DFT results

Experiment gives SrF2 (Fm-3m) a highest zone-centre phonon of 383 cm⁻¹ (fluorite, 300 K). We ran DFT-LDA on cubic SrF2 (space group Fm-3m) (remark: without LO-TO splitting) and found that its highest-frequency Γ mode without LO–TO splitting is 303 cm⁻¹.
We ran WC on Cr4TiCN4 (space group P3m1, #156) and found that its net magnetization is 0.0 μ_B/atom.
We ran WC on CuGaO2 (space group P4mm) and found that its DOS within ~0.2 eV of EF is 0.350 states/eV per atom.
In experiments on SiO2 (P42/mnm), the volume is 7.75 Å³/atom (diffraction). We ran BKS (force field) on stishovite (SiO2) and found that its mean atomic volume is 8 Å3/atom.
When Sn2SbVO6 (space group Pmm2) (on the lattice of Pb2SbVO6) is calculated with DFT (PBEsol), the DOS within ~0.2 eV of EF is 0.238 states/eV per atom, the spin polarization near EF is 73.50 % and the maximum local spin moment is 1.087 Bohr magnetons.
We ran PBE+U on NiVO3F (space group P21/m, #11) and found that its unit-cell parameter a is 4.719 Å, its lattice parameter b is 5.801 Å, its lattice parameter c is 4.721 Å and its angle between the a and c axes of the conventional cell is 91.00 deg.
When Ge2SbScTe5 (space group P3m1, #156) (+3.6% biaxial strain in the (0001) plane) is calculated with r2SCAN meta-GGA, the theoretical minimum direct energy gap is 0.359 eV.
We ran r2SCAN meta-GGA on SnV2CGe2 (space group I-4m2, #119) and found that its DOS within ~0.2 eV of EF is 0.603 states/eV per atom.
When Sn3Hf3N8 (space group Imm2) is calculated with DFT (PBEsol), the density is 9.051 g cm⁻³, the average nearest-neighbor distance is 2.103 Å, the unit-cell parameter a is 6.360 Å, the lattice parameter b is 6.385 Å, the lattice parameter c is 9.068 Å and the mean radius of the first coordination shell around the hafnium site is 2.151 Å.
When Th5Sb3 (space group P63/mcm, #193) (at 2 GPa) is calculated with DFT (PBEsol), the mean atomic volume is 29 Å3/atom.
When MnFe4Pt2Ni3 (space group Pm, #6) (+0.5% uniaxial strain along [010]) is calculated with MACE-MPA-0 (machine-learned potential), the mean atomic volume is 13 Å3/atom.
We ran DFT-LDA on TiVGe2Si2 (space group F222, #22) (+1.6% uniaxial strain along [100], other dimensions held) and found that its DOS within ~0.2 eV of EF is 0.382 states/eV per atom.
In the lab, unstrained Ca2ZnN2 (I4/mmm) shows a volume of 16.26 Å³/atom (diffraction). When Ca2ZnN2 (space group I4/mmm, #139) (-2.4% uniaxial strain along [110]) is calculated with DFT (PBE), the mean atomic volume is 16 Å3/atom.
We ran PBE+D3(BJ) on ordered GaSe0.5S0.5 (space group P63mc, #186) (+1.5% biaxial strain in the (0001) plane) and found that its CBM effective mass is 0.14 m0.
We ran DFT (PBE) on AlIn2GaN2As2 (space group P2) (-0.8% uniaxial strain along [010]) and found that its maximum distance from In to its first-shell neighbors is 2.558 Å and its mean lateral strain ε_lat is 0.308 %.
Experiment gives Nb (Im-3m) a density of 8.57 g/cm³ (cubic, 298 K) and a = 3.3 Å (cubic). When Nb (space group Im-3m, #229) is calculated with DFT (PBEsol), the density is 8.850 g cm⁻³, the average nearest-neighbor distance is 2.829 Å, the unit-cell parameter a is 3.267 Å and the minimum pair distance r_min around Nb sites is 2.829 Å.
We ran DFT (PBE) on ScAl3C3 (space group P63/mmc, #194) (remark: doubtful: the gap is so narrow that the bands may be crossed or inverted) and found that its theoretical minimum direct energy gap is 1.429 eV.
We ran DFT (PBE) on Al7P3Sb4 (space group Imm2, #44) and found that its theoretical band-gap energy is 0.7 eV.
We ran DFT (PBEsol) on LaYAl2S6 (space group R32) (remark: without LO-TO splitting) and found that its highest-frequency Γ mode without LO–TO splitting is 394 cm⁻¹.
We ran DFT (PBEsol) on In2AlAsSb2 (space group P3m1, #156) (at 2 GPa) and found that its relative volume change is -3.616 %.
We ran PET-OMat-S (machine-learned potential) on Fe7Co6Ni (space group P2/m, #10) (+0.5% biaxial strain in the (001) plane) and found that its mean atomic volume is 12 Å3/atom.
When high-pressure hexagonal Li2CO3 is calculated with MACE-MPA-0 (machine-learned potential), the lowest optical phonon frequency at Γ (imaginary shown as negative) is 99.78 cm⁻¹.
We ran DFT (PBEsol) on rutile ZnF2 (+1.6% uniaxial strain along [100]) and found that its CBM effective mass is 0.43 m0.
When NiAl5 (space group C2/m, #12) (-4.5% uniaxial strain along [100]) is calculated with DFT (PBE), the maximum distance from Al to its first-shell neighbors is 2.926 Å and the mean lateral strain ε_lat is 1.851 %.